Calculated properties

revTPSS gives a sheet of InAlSe2 a hole mass (harmonic mean over directions) of 3.098 m_e.

DFT-PBEsol predicts that Fe3NiB2 (110) in Fmm2 (3.6-Å-thick slab) has a surface energy of 2.83 J/m².

DFT (LDA) predicts that ordered Sc0.5Al0.5N in P-4m2 has a mean electron mass of 0.62 electron masses.

MACE-MPA-0+D3(BJ) (machine-learned potential) gives rocksalt BaSe in Fm-3m a highest zone-centre vibration of the computed cell of 118.9 cm⁻¹.

RPBE predicts that the (11-20) surface of Mg2HgZn2Te5 in R3m (4.5 Å film) has a calculated smallest direct gap of 2.505 eV.

Measurements on CdTe (F-43m) find a bulk modulus of 42 GPa (zincblende, powder, high-pressure XRD). RPBE predicts that zinc-blende CdTe in F-43m has a bulk modulus of 27 GPa.

PW91 gives a (001) surface slab of LaBi (~10 Å thick, outermost La replaced by Y) a work function of 4.00 eV.

DFT-PBEsol predicts that neutral antisite gallium on the antimony sublattice in ordered In0.5Ga0.5P0.75Sb0.25 in Cmm2 (32 atoms per supercell, pure elements as reference) has a defect formation energy of 1.27 eV.

MACE-MPA-0+D3(BJ) (machine-learned potential) gives La4Pt4BiSb3 in P-43m a transverse speed of sound in a polycrystal of 1.704 km/s and an elastic Debye temperature of 193.2 K.

DFT-PBEsol predicts that ordered Ta0.5Nb0.5C (11-20) in P-6m2 (7.6-Å-thick slab) has a mean distance to the nearest neighbour of 2.131 Å, a distance between the film's outermost nuclei of 5.936 Å and a shortest distance between two atoms of 2.027 Å.

HSE06+D3(BJ) gives rocksalt LuN (001) (11.9-Å-thick slab) an ionization potential of 3.94 eV.

DFT-PBE predicts that M-type LuTaO4 (010) in C2/c (5.4-Å-thick slab) has an ionization potential of 7.16 eV.

PET-MAD-S 1.6 (machine-learned potential) predicts that ordered W0.75Mo0.25 (010) in Cmmm (4.4-Å-thick slab) has a surface energy of 3.31 J/m².

PBE+D3(BJ) predicts that a sheet of Sb2Se3 in Pnma (1 layer) has a mean electron mass of 0.14 electron masses.

DFT-PBE predicts that LiAgF2 (100) in Pmn21 (4.7-Å-thick slab) has an electron affinity of 4.16 eV.

DFT-r2SCAN gives NaAlSi (100) in P4/nmm (16.4-Å-thick slab) (remark: doubtful: it includes the strain energy of another functional's geometry) a surface energy of 0.67 J/m².

PBE+D3 predicts that the (010) surface of BaSeS in Cc (7.4 Å film) has an ionization potential of 3.78 eV.

DFT-PBE gives PbSnSeTe (11-20) in R3m (4.5-Å-thick slab) a surface energy of 0.15 J/m².

SCAN gives Zn2Te3O8 (001) in C2/c (5.8-Å-thick slab) an electron affinity of 2.44 eV.

HSE06@PBE gives In2GaP2As (010) in Imm2 (18.4-Å-thick slab) a calculated band gap of 1.40 eV.

DFT-PBE predicts that NiAs-type RhBi (10-10) (3.6-Å-thick slab) has a mean distance to the nearest neighbour of 2.753 Å, a distance between the film's outermost nuclei of 2.174 Å and a shortest distance between two atoms of 2.753 Å.

DFT-PBEsol gives Li2Mg (100) in Cmcm (7.3-Å-thick slab) a density of states within about 0.2 eV of the Fermi level of 0.666 states/eV per atom.

Experimentally, TiB (Pnma) has a formation enthalpy of -160 kJ/mol (298 K). DFT-PBE predicts that FeB-type TiB has an energy of formation of -0.84 eV per atom.

In the lab, Al2O3 (phase not stated) shows a mean surface energy of 0.9 J/m². rigid-ion Morse (force field) predicts that Al2O3 (11-20) in R3m (9.0-Å-thick slab) has a surface energy of 2.47 J/m².